Computed values

[r2SCAN] Ba₂WO₃F₄ [Cc, #9]: volume = 15.7 A^3/atom; vs measured: volume = 15.59 Å³/atom (diffraction)
[r2SCAN+rVV10] Y₂CdS₄ thiospinel: volume = 25.1 A^3/atom
[r2SCAN] silver hexafluoroarsenate [R-3, #148]: volume = 14.0 A^3/atom
[r2SCAN] ZnTiN2 [P3m1]: volume = 10.6 A^3/atom
[r2SCAN] Ca2InOsO6 [P21/c]: volume = 12.2 A^3/atom
[r2SCAN+U] RbFeF4 [P4/mbm]: volume = 15.4 A^3/atom; vs measured: RbFeF4 (Pbcm): volume = 15.10 Å³/atom (diffraction)
[r2SCAN+U] Mg₂NiO₃ [Immm, #71]: volume = 9.2 A^3/atom
[r2SCAN+rVV10] CuSeO3 [P21/c]: volume = 13.4 A^3/atom; vs measured: CuSeO3 (P-1): volume = 13.20 Å³/atom (diffraction)
[r2SCAN+rVV10] CsRbHgBr₄ [P2₁/m, #11]: volume = 37.3 A^3/atom
[r2SCAN] KNaS [Pnma]: volume = 24.9 A^3/atom
[r2SCAN+U] Ba₃FeTa₂O₉ [C2/m, #12]: volume = 13.9 A^3/atom
[r2SCAN+rVV10] Sr4As2O [I4/mmm]: volume = 27.1 A^3/atom
[r2SCAN] ScInF₆ [R-3, #148]: volume = 15.3 A^3/atom
[r2SCAN] Cu₂CdSiS₄ [I-42m, #121]: volume = 19.1 A^3/atom; vs measured: Cu2CdSiS4 (Pmn21): volume = 19.24 Å³/atom (diffraction)
[r2SCAN] Ni₃Ga₄ [Ia-3d, #230]: volume = 13.0 A^3/atom; vs measured: volume = 13.27 Å³/atom (diffraction)
[r2SCAN] hcp Cd [P63/mmc]: volume = 22.1 A^3/atom; vs measured: volume = 21.59 Å³/atom (diffraction)
[r2SCAN] SrV₂SiO₈ [P-3, #147]: volume = 13.1 A^3/atom
[r2SCAN] BaBe₂(BO₃)₂ [Fddd, #70]: volume = 10.9 A^3/atom; vs measured: volume = 10.89 Å³/atom (diffraction)
[r2SCAN] Li₄RhH₄ [I4/m, #87]: volume = 8.8 A^3/atom; vs measured: volume = 9.18 Å³/atom (diffraction)
[r2SCAN] thallium aluminum sulfate [P-3m1, #164]: volume = 14.4 A^3/atom
[r2SCAN] ZnBeO₂ [I-42d, #122]: volume = 9.0 A^3/atom
[r2SCAN] cubic Na3PSe4 [I-43m]: volume = 24.4 A^3/atom
[r2SCAN+U] PrCu₃Fe₄O₁₂ [Im-3, #204]: volume = 10.2 A^3/atom; vs measured: volume = 10.15 Å³/atom (300 K, diffraction)
[r2SCAN] Ba₃Bi₂O₆ [P-1, #2]: volume = 21.0 A^3/atom
[r2SCAN+rVV10] K2PrBr5 [Pnma]: volume = 31.5 A^3/atom
[r2SCAN] Nb₂Pt [P4₂/mnm, #136]: volume = 17.0 A^3/atom
[r2SCAN] Ba2GaHP4O14 [P-1]: volume = 12.6 A^3/atom; vs measured: volume = 12.57 Å³/atom (295 K, diffraction)
[r2SCAN] strontium gallate [P2₁/c, #14]: volume = 14.1 A^3/atom; vs measured: volume = 14.42 Å³/atom (diffraction)
[r2SCAN] Sr₂Al(CO₃)F₅ [P2₁/c, #14]: volume = 12.8 A^3/atom; vs measured: volume = 12.85 Å³/atom (diffraction)
[r2SCAN] MgZn₂Se₃ [Cc, #9]: volume = 23.9 A^3/atom
[r2SCAN+U] HfMoO₄ [I4₁/amd, #141]: volume = 10.4 A^3/atom
[r2SCAN+U] Li₂CrCl₄ [C2/c, #15]: volume = 20.5 A^3/atom; vs measured: volume = 20.39 Å³/atom (diffraction)